At the PBEsol+D3(BJ) level, tetragonal NaBeAs (P4/nmm) shows an isotropic aggregate V_P of 5.390 km/s, an aggregate shear-wave velocity V_S of 3.192 km/s and an elastic-constant Debye temperature T_D of 415.8 K. According to r2SCAN, triclinic Bi4O7 (P-1) (ε_biax = +1.5% in the (100) plane) (remark: without LO-TO splitting) has a top zone-centre optical mode of 636 cm⁻¹. According to rVV10, orthorhombic PdNO2F6 (Cmmm) (under 1.5 GPa pressure) has a lowest optical phonon frequency at Γ (imaginary shown as negative) of -33.04 cm⁻¹. At the vdW-DF-cx level, tetragonal BaCd3Te4 (P4/mmm) (remark: doubtful: it includes the strain energy of another functional's geometry) shows a formation energy from the elements of -0.53 eV atom⁻¹. According to r2SCAN+D3(BJ), hexagonal TiClI3 (P63mc) (under 1.5 GPa pressure) has a calculated minimum vertical band gap of 1.823 eV. According to PBEsol, La2Ag3AuSi4 (C222) has a lowest optical phonon frequency at Γ (imaginary shown as negative) of 74.78 cm⁻¹. According to PBEsol, rhombohedral ordered CdS0.5Te0.5 (R3m) has a volume of 29.2 Å3/atom. According to r2SCAN, CsCl-type rubidium hydride has a volume of 22.7 Å3/atom. Experiment gives RbH (Fm-3m) a volume of 27.35 Å³/atom (298 K, diffraction). At the PBEsol level, Heusler Co2FeSi shows a volume of 10.7 Å3/atom. According to PBEsol+D3, orthorhombic SrZn2O3 (Immm) has a calculated minimum vertical band gap of 2.038 eV. At the HISS level, trigonal HfZrTiS6 (P3m1) shows a calculated minimum vertical band gap of 1.652 eV. According to PBEsol, orthorhombic Sr3PdAs4 (Immm) has a mean density of states in a window of roughly ±0.2 eV centred on E_F of 0.300 states/eV per atom, a Hill-averaged shear modulus G_H of 25.36 GPa, a Hill Young's modulus E_H of 65.72 GPa, a polycrystalline Poisson's ratio ν (Hill average) of 0.296, an isotropic aggregate V_P of 4.077 km/s and an aggregate shear-wave velocity V_S of 2.195 km/s. According to SevenNet-l3i5 (machine-learned potential), tetragonal La2Rh4CoNiB2 (I4/mmm) has a volume of 15.1 Å3/atom. According to r2SCAN, monoclinic CsLiMgS2 (C2/m) has an electron band mass of 0.38 m_e. At the PET-OMat-S (machine-learned potential) level, tetragonal MgMoAu2 (P4/mmm) shows a bulk modulus B of 125 GPa. At the r2SCAN level, trigonal Sc2CuGa3 (P3m1) shows a mean density of states in a window of roughly ±0.2 eV centred on E_F of 0.196 states/eV per atom. According to LDA, tetragonal ordered Mg0.4Zn0.6Te (I-4m2) (+0.75% uniaxial strain parallel to [110]) has a volume of 29.8 Å3/atom. At the r2SCAN level, orthorhombic Nb2Ir3 (Immm) shows a mean density of states in a window of roughly ±0.2 eV centred on E_F of 0.836 states/eV per atom. According to r2SCAN, tetragonal Ba3Lu2O7 (I4/mmm) (under 12 GPa pressure) has a lowest optical phonon frequency at Γ (imaginary shown as negative) of 61.86 cm⁻¹. At the PBEsol level, cubic Fr3CsAt4 (Im-3m) shows an isotropic aggregate V_P of 1.788 km/s, an aggregate shear-wave velocity V_S of 1.035 km/s and an elastic-constant Debye temperature T_D of 92.46 K. According to PET-MAD-S 1.6 (machine-learned potential), hexagonal Sc3CuZn3Si2 (P-62m) has a Hill-averaged shear modulus G_H of 65.45 GPa, a Hill Young's modulus E_H of 158.6 GPa, a C11 of 161.4 GPa, a C12 of 35.76 GPa, a C13 of 67.69 GPa and a C33 of 162.5 GPa. According to PET-MAD-S 1.6 (machine-learned potential), hexagonal Cu6ZnGa (P-6m2) has a C44 of 48.08 GPa, a polycrystalline Poisson's ratio ν (Hill average) of 0.311, an isotropic aggregate V_P of 4.785 km/s, an aggregate shear-wave velocity V_S of 2.504 km/s and an elastic-constant Debye temperature T_D of 364.1 K. According to PET-OMat-S (machine-learned potential), Mn4TlAl (Cmmm) has a formation energy from the elements of 0.19 eV atom⁻¹. At the r2SCAN level, monoclinic Cu2CdSiSTe2Se (Cm) shows a volume of 24.2 Å3/atom.